Computed values

Compound & Symmetry & experiment & Functional & High-frequency dielectric constant ε∞ (r2SCAN) \\
\hline
CdTe & - & electronic permittivity 7.2 (optical dielectric constant) & r2SCAN meta-GGA & 7.45 \\
NaAl(CO3)(OH)2 & Imma & - & r2SCAN meta-GGA & 2.37 \\
Ca3BN3 & P4/mmm & - & r2SCAN meta-GGA & 4.88 \\
SrLaZnTaO6 & F-43m & - & r2SCAN meta-GGA & 4.61 \\
GaAgCs2Br6 & P4/mmm & - & r2SCAN meta-GGA & 4.33 \\
AgNaI2 & I41/amd & - & r2SCAN meta-GGA & 4.52 \\
Zn6K2O7 & P42/mnm & - & r2SCAN meta-GGA & 3.90 \\
CaCl2 & P-3m1 & - & r2SCAN meta-GGA & 2.68 \\
OsCs2O4Cl2 & R3m & - & r2SCAN meta-GGA & 2.54 \\
LiPO3 & Pbcn & - & r2SCAN meta-GGA & 2.38 \\
Pb3Al3SbSi2O14 & P321 & - & r2SCAN meta-GGA & 3.74 \\
MgTe2O5 & Pbcn & - & r2SCAN meta-GGA & 4.17 \\
Sr3Sc3(BO3)5 & R3 & - & r2SCAN meta-GGA & 3.30 \\
Ag3CsS2 & C2/m & - & r2SCAN meta-GGA & 6.49 \\
MgNaAs & Pnma & - & r2SCAN meta-GGA & 7.40 \\
NaV3O6(SO4)2 & R32 & - & r2SCAN meta-GGA & 3.97 \\
BeCN2 & I-4m2 & - & r2SCAN meta-GGA & 3.49 \\
ZnPb2F6 & Fmm2 & - & r2SCAN meta-GGA & 3.08 \\
KBO2 & R-3c & - & r2SCAN meta-GGA & 2.32 \\
K3P7S19 & P21 & - & r2SCAN meta-GGA & 4.71 \\
YF3 & P31c & YF3 (Pnma): electronic permittivity 2.397 (along b, 295 K, polarized infrared reflectance) & r2SCAN meta-GGA & 2.67 \\
RbBBrF3 & Pmn21 & - & r2SCAN meta-GGA & 2.05 \\
NbRb2SCl5 & I4mm & - & r2SCAN meta-GGA & 3.21 \\
AlTlAs2O6 & P312 & - & r2SCAN meta-GGA & 3.68 \\
chalcopyrite GaLiTe2 & - & - & r2SCAN meta-GGA & 6.67 \\
Nb2AcYO8 & I-4 & - & r2SCAN meta-GGA & 4.23 \\
SnPtI6 & R-3 & - & r2SCAN meta-GGA & 13.64 \\
alpha-MoO3 & Pnma & electronic permittivity 5.7 & r2SCAN meta-GGA & 4.85 \\
AlRbSiS4 & I-4 & - & r2SCAN meta-GGA & 3.41 \\
CaAl2S4 & I-4 & - & r2SCAN meta-GGA & 4.32 \\
TlSbO2 & C2/c & - & r2SCAN meta-GGA & 5.33 \\
BaHf(PO4)2 & C2/m & - & r2SCAN meta-GGA & 2.83 \\